Calculated properties

We ran DFT (PBE) on the (100) surface plane of Mg2SnO4 (space group Pbam) (13.0-Å-thick slab) and found that its mean nearest-neighbour distance is 2.016 Å, its slab thickness d between the centres of the outermost atoms is 12.54 Å and its minimum interatomic distance is 1.953 Å.

When a thin (010)-oriented layer of Ga2Se3 (≈12-Å-thick layer) is calculated with DFT (PBEsol), the conduction band minimum below the vacuum level is 4.1 eV.

We ran DFT-LDA on Nb6AlIn (space group Pm-3) and found that its density of states within about 0.4 eV of the Fermi energy is 1.284 states/eV per atom.

When Pt (space group Fm-3m) is calculated with MACE-MPA-0 (machine-learned potential), the vL (polycrystal) is 3.914 km/s, the shear sound speed (polycrystalline) is 1.544 km/s and the Debye temperature derived from elastic moduli is 207.9 K. When Pt (Fm-3m) is measured, the longitudinal speed of sound is 4.08 km/s (polycrystal), the transverse speed of sound is 1700 m/s (298 K, approximate typical value) and the Debye temperature is 240 K (low-temperature value).

When the (11-20) surface plane of ZnGeN2 (space group R3m) (6.4-Å-thick slab) is calculated with BLYP, the conduction band minimum below the vacuum level is 4.6 eV.

When the (110) surface of SiO2 (space group C2221) (13.1 Å film) is calculated with r2SCAN meta-GGA, the mean nearest-neighbour distance is 1.590 Å, the slab thickness d between the centres of the outermost atoms is 10.76 Å and the minimum interatomic distance is 1.529 Å.

When the (110) surface plane of TiTaGe2Si2 (space group F222) (8.4-Å-thick slab) is calculated with DFT (PBEsol), the density of states within about 0.2 eV of the Fermi energy is 0.618 states/eV per atom.

We ran DFT-LDA on the (001) surface plane of rock-salt ZrN (11.4-Å-thick slab) (remark: doubtful: it includes the strain energy of another functional's geometry) and found that its surface energy is 1.8 J m⁻².

We ran DFT (PBEsol) on the (11-20) surface plane of CuPt-ordered Ga2AsSb (space group R3m) (8.3-Å-thick slab) and found that its mean nearest-neighbour distance is 2.494 Å, its slab thickness d between the centres of the outermost atoms is 7.195 Å and its minimum interatomic distance is 2.436 Å.

We ran SevenNet-l3i5+D3(BJ) (machine-learned potential) on Si substituting for Ga in InGaZnO4 (space group R3m) (1 in 4) and found that its energy of substitution is -1.2 eV.

We ran SevenNet-l3i5 (machine-learned potential) on Ti3Se4 (space group P6_3/m) and found that its mean atomic volume is 22 Å³ per atom.

We ran PBE0@PBE on neutral Vac_O (site 4 of 4) in CaGa4O7 (space group C2/c) (24-atom supercell) and found that its calculated widest band gap in the vicinity of the Fermi level is 4.185 eV and its calculated energy gap between occupied and unoccupied states is 4.185 eV.